DFT results

| compound | symmetry | case | expt. | functional | volume [Å³ per atom] |
|---|---|---|---|---|---|
| bismuth tellurium bromide | P3m1 | - | - | r2SCAN+rVV10 | 35.1 |
| thenardite (disodium sulfate) | Fddd | - | volume = 12.67 Å³/atom (diffraction) | PBE | 13.2 |
| Au2 Ba1 Zn3 | Cmcm | - | - | r²SCAN | 20.8 |
| SnWO4 | P213 | - | SnWO4 (Pnna): volume = 13.65 Å³/atom (diffraction) | r2SCANh | 16.6 |
| Al1 Nb2 V1 | P4₂/mmc | NM calculation | - | r²SCAN | 16.3 |
| Au2 P2 Rb2 Se6 | C2/m | - | - | optB86b-vdW | 27.8 |
| Mo1 Nb1 Ti1 | P3̄m1 | - | - | r²SCAN | 16.7 |
| OsAl | P4/nmm | - | - | r²SCAN | 13.9 |
| Li1 Lu1 Te2 | P6₃mc | - | - | r2SCAN+rVV10 | 27.5 |
| Cu2 S4 Ti1 Zn1 | I4̄ | - | - | r²SCAN | 18.8 |
| Ba1 Gd1 H6 Rb1 | P6̄ | - | - | r²SCAN | 15.6 |
| Mo2 O6 Rb1 | Cmmm | - | - | r²SCAN | 14.5 |